Simulation summary

In₃Pu (space group P4/mmm, no. 123), (001)-plane biaxial strain: +2.4%; hybrid DFT (HSE06) (remark: not the ground state); calculated band gap 0.0 eV
CdS (space group P63mc); DFT (PBEsol); volume 25 Å³ per atom; vs observed: CdS (F-43m): volume = 24.81 Å³/atom (diffraction)
Sn₃C₄ (space group C2/m, no. 12); PET-OMAD-S (machine-learned potential) (remark: without LO-TO splitting); highest zone-center phonon 966 cm⁻¹
CoPd3Sn4 (space group P-3m1); r2SCAN+rVV10; formation energy -0.4 eV per atom
In₃Zr₂Sc (space group Cmmm, no. 65); PET-MAD-S 1.6 (machine-learned potential); formation energy -0.5 eV per atom
IrCu2Al4 (space group Cmmm); MACE-MPA-0 (machine-learned potential); formation energy -0.5 eV per atom
VMgO₃ (space group R-3, no. 148), nonmagnetic calculation; hybrid DFT (HSE06); volume 10 Å³ per atom; vs observed: VMgO3 (Cmmm): volume = 13.88 Å³/atom (diffraction)
LaCdSbS (space group R-3m); DFT (r2SCAN); hole mass (harmonic mean over directions) 0.437 m_e
CoBa₃ (space group Cmmm, no. 65); DFT (r2SCAN); formation energy 0.4 eV per atom
chalcopyrite AgAlSe2 (space group I-42d); DFT (PBEsol); median energy of the optical transitions 4.912 eV
PbSi6C3Ge4 (space group R3m); DFT (r2SCAN); volume 18 Å³ per atom
CrAl (space group Pm-3m); DFT (r2SCAN) (remark: not the ground state); volume 14 Å³ per atom
PbFI, isolated sheet, uniaxially strained in-plane by +2%, normal to a shortest lattice vector, remaining dimensions unchanged; DFT (PBEsol); mean distance to the nearest neighbour 2.800 Å; height between the outermost atoms 6.036 Å; shortest distance from F to its first shell of neighbours 2.527 Å; longest distance from F to its first shell of neighbours 2.555 Å
Tl2HCl (space group P4/mmm); rVV10 (remark: without LO-TO splitting); highest zone-center phonon 135 cm⁻¹
InZnAuSe₃ (space group Cm, no. 8), P1 ordered phase, 57% dissimilar pairs; hybrid DFT (HSE06) (remark: doubtful: it includes the strain energy of another functional's geometry); energy relative to the Cm order -12.96 meV/atom
Sn₄CuPd (space group P4/mmm, no. 123), uniaxial strain ε = +0.75% along [001]; DFT (PBEsol); density of states within about 0.2 eV of the Fermi level 0.349 states/eV per atom; energy relative to the unstrained cell 0.277 meV/atom; uniaxial stress, positive in tension 0.565 GPa
La4Al3In (space group C2/m); OFR2 (remark: doubtful: it includes the strain energy of another functional's geometry); formation energy -0.5 eV per atom
HfTe₃Se (space group Ama2, no. 40); DFT (r2SCAN); elastic Debye temperature 198.0 K
HgSrKSb (space group P-43m, no. 215); TASK; hole mass (harmonic mean over directions) 0.412 m_e
Co4AgFe (space group Pmm2); DFT (LDA) (remark: without LO-TO splitting); highest zone-center phonon 285 cm⁻¹
Co₃Ti₂Si (space group P6₃/mmc, no. 194); rMS-RPBEl; volume 12 Å³ per atom
ZrTa2SiC4 (space group P3m1); PET-MAD-S 1.6 (machine-learned potential) (remark: without LO-TO splitting); highest zone-center phonon 800 cm⁻¹
GaAlN2 (space group Cm), -0.8% biaxial strain in the (001) plane; DFT (LDA); hole mass (harmonic mean over directions) 0.604 m_e
ScAu2Zn (space group Fm-3m); mBEEF; density of states within about 0.2 eV of the Fermi level 0.446 states/eV per atom; mean Fermi velocity 7.972 10⁵ m/s